Formula & Space group & System & Functional & V/N [Å^3/atom] & experiment \\
\hline
TiWO5 & #107 & - & PET-OMAD-S (machine-learned potential) & 17.4 & - \\
α-Li2O & - & at 8 gigapascals & r2SCAN meta-GGA & 7.4 & Li2O (Fm-3m) at ambient pressure: volume 8.18 Å³/atom (diffraction) \\
TiW & Pm-3m & - & SevenNet-0 (machine-learned potential) & 15.7 & - \\
Ge2Bi2Te5 & Cm & - & PET-MAD-S 1.6 (machine-learned potential) & 33.4 & - \\
B6N5Sb & #189 & - & DFT-LDA & 10.4 & - \\
HfZrS4 & #10 & - & PBE+D3(BJ) & 21.7 & - \\
SiGe & #51 & -1% isotropic strain within the (100) plane & GGA-PBEsol & 20.9 & - \\
CaB6 & #221 & uniaxial strain ∥ [001]: -0.75% & GGA-PBE & 10.1 & unstrained CaB6 (Pm-3m): volume 10.17 Å³/atom (diffraction) \\
ZrSnO4 & #65 & - & GGA-PBE & 13.1 & - \\
Co2NiPt2CuAl6 & Pmm2 & +1.6% uniaxial strain along [001] & GGA-PBEsol & 12.8 & - \\
Ga2NP & #156 & - & GGA-PBE & 16.1 & - \\
antifluorite K2Se & - & - & GGA-PBEsol & 36.7 & volume 37.69 Å³/atom (diffraction) \\